Calculated properties

Formula & Symmetry & Case & experiment & Functional & Remark & Top optical phonon [cm-1] \\
\hline
trigonal Al4 As1 Ga2 Sb5 & P3m1 & - & - & PBEsol & without LO-TO splitting & 350 \\
two-layer pseudowollastonite (calcium metasilicate) & - & (001)-plane biaxial strain: -1% & - & PBEsol & without LO-TO splitting & 1146 \\
trigonal La1 Mn1 O6 Sb1 & P312 & (10-10)-plane biaxial strain: -2% & - & PBEsol & without LO-TO splitting & 685 \\
cubic Fe2 O4 Pb1 & Fd-3m & - & - & SevenNet-0 (machine-learned potential) & not the ground state; without LO-TO splitting & 530 \\
2H delafossite copper aluminum oxide & - & - & CuAlO2 (rhombohedral delafossite, R-3m): highest zone-centre phonon 767.2 cm⁻¹ (Raman spectroscopy) & r²SCAN & without LO-TO splitting & 864 \\
antiperovskite Ca3NBi & Pm-3m & at 2 GPa & - & PBEsol & without LO-TO splitting & 318 \\
chalcopyrite silver indium selenide & - & - & highest zone-centre phonon 219 cm⁻¹ (single crystal, polarised far-infrared reflectivity at room temperature) & PBEsol & without LO-TO splitting & 203 \\
tetragonal B3 C1 Co8 & P422 & - & - & HSE06 & doubtful: it relaxed to a cell whose proportions differ from the given one's by over 8%; without LO-TO splitting & 490 \\
tetragonal Fr2 H4 Zn1 & I4/mmm & - & - & SOGGA & without LO-TO splitting & 1291 \\
hexagonal magnesium cyanamide & P63/mmc & +1.5% shear, axes [1-100] and [11-20] & - & PBEsol & without LO-TO splitting & 2281 \\
RbZn2BO3Br2 & R32 & - & - & r²SCAN+D4 & without LO-TO splitting & 1263 \\
monoclinic Au2 Br4 Cl2 Hf1 & C2/m & at the lattice parameters of Tl2HfCl2Br4 & - & r²SCAN & without LO-TO splitting & 257 \\
orthorhombic N2 Sc2 Ti1 & Immm & - & - & PBEsol & without LO-TO splitting & 568 \\
trigonal ordered In0.5Ga0.5P0.5As0.5 & P3m1 & (10-10) biaxial strain, ε_∥ = +1.6%, ε_⊥ = 0 & - & r²SCAN & without LO-TO splitting & 347 \\
Zr2Ti2BiSb & I4mm & - & - & PBEsol & without LO-TO splitting & 295 \\
monoclinic ordered Zr0.5Ti0.5Ge & P2/m & - & - & PET-OMat-S (machine-learned potential) & without LO-TO splitting & 276 \\
monoclinic Ag1 Lu3 O6 & P2/m & - & - & MACE-MPA-0 (machine-learned potential) & without LO-TO splitting & 648 \\
monoclinic La2 O6 Sr1 Ti1 & C2/m & - & - & MACE-MPA-0 (machine-learned potential) & without LO-TO splitting & 646 \\
NbPt & Pmma & +1.8% shear strain between [010] and [001] & - & PBEsol & without LO-TO splitting & 214 \\
monoclinic N2 O1 Si1 Ti1 & Cc & - & - & r²SCAN & without LO-TO splitting & 972 \\
orthorhombic ordered Sn0.25Ge0.375Si0.375 & Cmm2 & - & - & PBEsol & without LO-TO splitting & 425 \\
monoclinic F4 In1 Lu1 & C2/c & - & - & PET-MAD-S 1.6 (machine-learned potential) & without LO-TO splitting & 539 \\
Cu3VS4 & P-43m & - & - & PBEsol & without LO-TO splitting & 421 \\
orthorhombic dicobalt nitride & Pnnm & - & - & PBEsol & without LO-TO splitting & 632 \\